When tetragonal GeBiAsTe4 [No. 119] is calculated with PBEsol, the atomic volume is 29.6 Å3/atom.
We ran optB88-vdW on gamma-GaSe and found that its atomic volume is 26.2 Å3/atom. In the lab, GaSe (P63/mmc) shows a volume of 24.13 Å³/atom (diffraction).
When YAlSe3 [R32] is calculated with PBEsol, the atomic volume is 24.2 Å3/atom.
We ran MACE-MPA-0 (machine-learned potential) on LaPb2TaO6 [C2/m] (+2.4% biaxial strain in the (001) plane) and found that its atomic volume is 16.0 Å3/atom.
We ran optB88-vdW on rhombohedral Al3In2Sb2As3 [No. 160] and found that its atomic volume is 28.6 Å3/atom.
When monoclinic Cd3Pd3Sb2 [No. 6] (+2% equibiaxial strain in (010)) is calculated with LDA, the atomic volume is 19.0 Å3/atom.
When trigonal PtSnS4 [No. 164] is calculated with PBE+D3(BJ), the atomic volume is 20.1 Å3/atom.
When trigonal TiHf2C3 [No. 164] (-1.5% equibiaxial strain in (0001)) is calculated with PET-OMAD-S (machine-learned potential), the atomic volume is 11.2 Å3/atom.
We ran MS2 on cubic BaF2 and found that its atomic volume is 20.1 Å3/atom. Experimentally, it has a volume of 19.86 Å³/atom (diffraction).
When rhombohedral NbTaLiCsO6 [No. 160] is calculated with r²SCAN, the atomic volume is 13.6 Å3/atom.
When tetragonal Ti2CO2 [No. 119] ([100] axis strained uniaxially by +1%) is calculated with PET-MAD-S 1.6 (machine-learned potential), the atomic volume is 12.7 Å3/atom.
We ran revPBE on orthorhombic NbTaP2 [No. 44] and found that its atomic volume is 16.1 Å3/atom.